We ran WC on CdIn2HfO6 (space group P-6m2) and found that its density of states N(E) averaged over approximately EF ± 0.2 eV is 0.105 states/eV per atom.

We ran GGA-PBE on a nanosheet of InSbTe₃ and found that its length of lattice vector a is 4.320 Å, its average nearest-neighbor distance is 3.003 Å, its thickness between the outermost atoms is 7.141 Å, its minimum first-shell coordination distance d_min of In is 2.903 Å and its maximum distance from In to its first-shell neighbors is 3.189 Å.

When CuPt-ordered In₂AsSb (space group R3m) (+2.4% [11̄00]/[112̄0] shear strain) is calculated with LDA, the strain energy is 1.284 meV atom⁻¹ and the shearing stress (τ) is 0.578 GPa.

When trigonal trimagnesium diantimonide is calculated with PET-OMat-S+D3(BJ) (machine-learned potential), the elastic stiffness c44 is 20.62 GPa, the νH is 0.325, the polycrystalline P-wave velocity is 4.223 km/s, the speed of sound (shear waves, polycrystal) is 2.152 km/s and the θD from elastic constants is 244.7 K. Measurements on it find a longitudinal speed of sound of 3.79 km/s, a transverse speed of sound of 1.984 km/s (polycrystal, resonant ultrasound spectroscopy) and a Debye temperature of 241 K (single crystal, calorimetric, T^3 term of low-temperature heat capacity).

When Cu₂TeSe (space group P6̄m2) is calculated with AM05, the density of states N(E) averaged over approximately EF ± 0.2 eV is 0.542 states/eV per atom and the mean carrier speed at the Fermi energy is 6.450 10⁵ m/s.

We ran GGA-PBEsol on VHfO₄ (space group P4/mmm) (under an applied pressure of 12 GPa) and found that its density of states N(E) averaged over approximately EF ± 0.2 eV is 0.326 states/eV per atom, its spin polarization ratio near the Fermi energy is 100 % and its highest spin moment of any atom is 1.062 μB.

We ran GGA-PBEsol on ZnHgSeTe (space group R3m) and found that its modulus of rigidity (Hill average) is 16.97 GPa, its Hill-averaged Young's modulus is 45.58 GPa, its elastic stiffness c11 is 70.80 GPa, its elastic stiffness c12 is 34.46 GPa, its elastic stiffness c13 is 34.65 GPa and its elastic stiffness c33 is 88.74 GPa.

When hexagonal AlPdY (space group P6̄2m) ((112̄0) plane strained biaxially by -3%, remaining dimensions unchanged) is calculated with GGA-PBE, the average nearest-neighbor distance is 2.719 Å, the minimum first-shell coordination distance d_min of Y is 2.872 Å and the maximum distance from Y to its first-shell neighbors is 3.245 Å.

We ran GFN1-xTB (tight binding) on 6H-carborundum (space group P6₃mc) (initial symmetry P63mc, configuration 2) and found that its theoretical lowest direct bandgap is 2.961 eV. Experimentally, SiC (3C, F-43m) has a smallest direct gap of 6.0 eV (298 K).

We ran PBE+D3(BJ) on Ga₂NP (space group P6̄m2) (at the lattice parameters of Al₂NP) and found that its average nearest-neighbor distance is 2.081 Å and its Ga-site bond length averaged over the 3 nearest neighbours is 2.081 Å.

When InScN₂ (space group P4/mmm) (+2.25% [100]/[001] shear strain) is calculated with GGA-PBEsol, the strain energy is 2.422 meV atom⁻¹ and the shearing stress (τ) is 2.909 GPa.

We ran GGA-PBE on AlInAsSb (space group Pmm2) and found that its volume is 29.7 Å³/atom.

We ran PET-MAD-S 1.6 (machine-learned potential) on SnHfO₄ (space group Cmmm) (+2% uniaxial strain parallel to [100]) and found that its volume is 12.5 Å³/atom.

We ran CHGNet 0.3.0 (machine-learned potential) on Ba2FeNbO6 (space group P4/mmm) (-0.8% biaxial strain in the (110) plane) and found that its volume is 13.9 Å³/atom.

When Sr2NbHfO6 (space group P4/mmm) (at 8 GPa) is calculated with r²SCAN, the volume is 13.0 Å³/atom.

When Sc₃B₅N₈ (space group P3m1) is calculated with r²SCAN, the density of states N(E) averaged over approximately EF ± 0.4 eV is 0.254 states/eV per atom.

We ran MS2 on hcp elemental rhodium (space group P6₃/mmc) and found that its density of states N(E) averaged over approximately EF ± 0.2 eV is 1.622 states/eV per atom.

We ran GGA-PBEsol on hexagonal close-packed iridium and found that its lowest optical-branch frequency at the BZ center (negative for an imaginary mode) is 123.4 cm-1.

When lead metastannate (PbSnO₃) (space group Amm2) is calculated with LDA, the theoretical lowest direct bandgap is 2.007 eV. As measured, PbSnO3 (Fd-3m) has a band gap of 2.8 eV (powder, UV-vis diffuse reflectance).

When GeSiO4 (space group C2221) is calculated with GGA-PBE, the me* is 0.54 m_0.

When potassium graphitide (KC₈) (space group P6/mmm) (at the lattice parameters of RbC₈) is calculated with GGA-PBEsol, the average nearest-neighbor distance is 1.622 Å and the K-site bond length averaged over the 12 nearest neighbours is 3.149 Å.

We ran HSE06@PBE on NaKH₂S₂ (space group Pm) and found that its theoretical lowest direct bandgap is 3.894 eV.

We ran GGA-PBE on Cs₂BrI (space group P4/mmm) (remark: doubtful) and found that its direction-averaged hole mass mh (harmonic mean) is 1.305 m_0.

We ran GGA-PBEsol on alpha-molybdenum diboride and found that its volume is 8.6 Å³/atom. As measured, MoB2 (P6/mmm) has a volume of 8.14 Å³/atom (diffraction).

We ran LAK on NiPdCo₂ (space group P6̄m2) and found that its net magnetization is 1.20 Bohr magnetons per atom.

When CuVCl₂F (space group C2/m) is calculated with WC+U, the net magnetization is 0.00 Bohr magnetons per atom.

We ran MACE-MPA-0 (machine-learned potential) on Fe₄InAuSe₈ (space group F4̄3m) and found that its lowest optical-branch frequency at the BZ center (negative for an imaginary mode) is 31.07 cm-1.

We ran LDA on GaIn₂N₃ (space group P3m1) (+4.5% [11̄00]/[0001] shear strain) and found that its average nearest-neighbor distance is 2.025 Å, its minimum first-shell coordination distance d_min of In is 2.097 Å and its maximum distance from In to its first-shell neighbors is 2.158 Å.

When a nanosheet of Mo₂SeS₃ is calculated with GGA-PBE, the me* is 0.50 m_0.

When cobalt monogermanide (CoGe) (space group Pnma) is calculated with MACE-MPA-0 (machine-learned potential), the ΔHf is -0.23 eV atom⁻¹.

When NiAs-type titanium monosulphide (+2.25% equibiaxial strain in (0001)) is calculated with GGA-PBE, the volume is 15.3 Å³/atom. In the lab, unstrained TiS (P63/mmc) shows a volume of 15.18 Å³/atom (diffraction).

We ran r²SCAN on MgLa₄OS₆ (space group P6₃mc) (uniaxial [0001] strain of +3%, laterally clamped) and found that its direction-averaged hole mass mh (harmonic mean) is 0.832 m_0.